We ran BLYP+D3(BJ) on CsNaZnS2 (space group C2/c) and found that its conduction-band effective mass is 0.26 m0.
When Lu2Mg (space group P63/mmc) is calculated with DFT-PBEsol, the density of states within about 0.2 eV of the Fermi energy is 1.169 states/eV per atom, the Hill shear modulus is 27.41 GPa, the VRH Young's modulus is 68.55 GPa, the elastic stiffness constant C11 is 89.70 GPa, the elastic stiffness constant C12 is 28.66 GPa and the elastic stiffness constant C13 is 20.17 GPa.
When Zn3WN4 (space group I-42m) (-2% biaxial strain in the (100) plane) is calculated with DFT-HSE06, the calculated bandgap is 3.2 eV. In experiments on unstrained Zn3WN4 (Pmn21), the band gap is 4.0 eV (powder, diffuse reflectance).
We ran DFT-HSE06 on Li2Ga2SeS3 (space group C2) and found that its highest Gamma-point phonon wavenumber of the calculated cell is 371.2 1/cm and its alloy formation enthalpy from the I-42d parent compounds LiGaS2 and LiGaSe2 is 3.735 meV atom⁻¹.
When ordered GeS0.375Se0.125Te0.5 (space group R-3m) is calculated with PET-OMat-S (machine-learned potential), the bulk modulus B_0 is 44 GPa.
We ran rVV10 on ordered Sr0.5Ca0.5I1.5Br0.5 (space group C2/m) and found that its bulk modulus B_0 is 15 GPa.
When Ba2Se2S (space group P-1) is calculated with DFT-PBEsol, the conduction-band effective mass is 0.37 m0.
We ran PET-OMAD-S (machine-learned potential) on Zn3Ga (space group I4/mmm) and found that its wavenumber of the lowest-lying optical phonon at the Brillouin zone centre (negative if imaginary) is 80.05 1/cm.
When CsKPdBr4 (space group I-4m2) is calculated with DFT-PBEsol, the static dielectric constant is 7.
We ran PET-OMat-S (machine-learned potential) on MgNbCu4 (space group F-43m) and found that its formation energy per atom is 0.1 eV atom⁻¹.
When LuYTl2Te3S (space group Pm) is calculated with DFT-PBEsol (remark: without LO-TO splitting), the highest optical phonon frequency at Γ is 225 1/cm.
When ZnGa2SeSTe2 (space group P1) is calculated with DFT-PBEsol (remark: doubtful), the mean clamped-ion dielectric constant is 9.188 and the direction-averaged n(0) is 3.031.
When ordered Rb0.5K0.5LiSe (space group P4mm) (with the lattice vectors of RbKLi2S2) is calculated with GAM, the calculated minimum direct energy gap is 2.736 eV.
We ran HSE06+D3(BJ) on VMoS4 (space group Amm2) and found that its calculated bandgap is 0.0 eV.
When Ag2NaInI4 (space group P2/m) is calculated with PET-MAD-S 1.6 (machine-learned potential), the V/N is 33 Å³/atom.
We ran DFT-r2SCAN on ordered Sc0.5In0.5WN3 (space group Pm) (-1% biaxial strain parallel to (100)) and found that its V/N is 14 Å³/atom.
When HfNiAs (space group P63/mmc) is calculated with AM05, the formation energy per atom is -0.8 eV atom⁻¹.
When ordered Ba0.5Ca0.5Sr2InO (space group I4/mmm) is calculated with MACE-MPA-0 (machine-learned potential), the Hill shear modulus is 23.87 GPa, the VRH Young's modulus is 59.56 GPa, the highest Gamma-point phonon wavenumber of the calculated cell is 252.6 1/cm, the Poisson's ratio (Voigt–Reuss–Hill average) is 0.248, the polycrystalline longitudinal sound velocity is 3.946 km s⁻¹ and the v_t (polycrystal) is 2.286 km s⁻¹.
When Ca3AlN (space group Pm-3m) (on the lattice of Ca3GaN) is calculated with DFT-HSE06 (remark: without LO-TO splitting), the highest optical phonon frequency at Γ is 303 1/cm.
We ran DFT-HSE06 on BaLiCu2 (space group R3m) and found that its formation energy per atom is 0.0 eV atom⁻¹.
When Zr3V2NbN6 (space group P3m1) is calculated with MACE-MPA-0 (machine-learned potential), the V/N is 11 Å³/atom.
We ran mBEEF on AlW4 (space group I4/m) and found that its V/N is 15 Å³/atom.
When GaBP2 (space group P-4m2) is calculated with MGGAC, the conduction-band effective mass is 0.27 m0.
We ran AM05 on ordered Cd0.5Hg0.25Zn0.25Te (space group P-4m2) and found that its V/N is 33 Å³/atom.
When ordered PbSnS1.5Se0.5 (space group R-3m) is calculated with DFT (LDA), the formation energy per atom is -0.5 eV atom⁻¹.
We ran DFT-r2SCAN on Mg2SiO4 (dimagnesium silicate) (space group I-42d) (pressurized to 1.5 GPa) and found that its a is 6.905 angstrom, its lattice parameter c is 6.343 angstrom, its ρ_calc is 3.090 g/cc, its average nearest-neighbor distance ⟨d_NN⟩ is 1.730 angstrom, its smallest first-neighbour distance of oxygen is 1.633 angstrom and its distance from O to its farthest first-shell neighbor is 1.633 angstrom. Measurements on Mg2SiO4 (Pnma) at ambient pressure find a density of 3.222 g/cm³ (300 K).
We ran r2SCAN+rVV10 on SnSi4O9 (space group C2) (remark: doubtful) and found that its conduction-band effective mass is 1.41 m0.
We ran rVV10 on TiTeHI (space group R3m) (with the lattice vectors of TiSeHI) and found that its wavenumber of the lowest-lying optical phonon at the Brillouin zone centre (negative if imaginary) is 95.16 1/cm.
We ran PET-MAD-S 1.6 (machine-learned potential) on ordered K0.4Na0.6H (space group C2/m) and found that its wavenumber of the lowest-lying optical phonon at the Brillouin zone centre (negative if imaginary) is 86.44 1/cm.
When Ir5Si (space group Cmmm) (with the lattice vectors of Co5Si) is calculated with optB88-vdW, the calculated bandgap is 0.0 eV.
When RbKNaTaSe4 (space group I-4) is calculated with revPBE0, the calculated bandgap is 3.8 eV.
When Mg3ZnO4 (space group Pm-3m) (+1% biaxial strain in the (001) plane) is calculated with PBEsol+U, the calculated bandgap is 2.5 eV.